Simulation summary

compound; space group; system; theory; remark; result; measured
Y2Pd2Pb; P4/mbm; -; PBEsol; -; volume 21.8 A^3/atom; volume = 21.95 Å³/atom (diffraction)
B11 ZrAg; -; -; rVV10; -; computed band gap 0.00 eV; -
SnMoS2Se2; R3m; -; r2SCAN+rVV10; -; computed band gap 0.00 eV; -
GaB4N5; R3m; -; PBEsol; -; computed direct gap E_g,dir 2.837 eV; -
GeSiO4; Cmmm; -1.2% uniaxial strain along [001]; rigid-ion Morse (force field); without LO-TO splitting; maximum zone-center phonon frequency (no LO-TO splitting) 1008 cm⁻¹; -
La6PdNi12Ag4; Im-3m; -; PBE; -; a-axis lattice constant 9.389 Å; -
TaNb4As5; C2/m; -; optB88-vdW; -; near-Fermi-level density of states (DOS, window half-width ≈ 0.2 eV) 0.636 states/eV per atom; -
WN; I4/mmm; +2.4% biaxial strain in the (001) plane; PBEsol; -; near-Fermi-level density of states (DOS, window half-width ≈ 0.2 eV) 0.530 states/eV per atom; -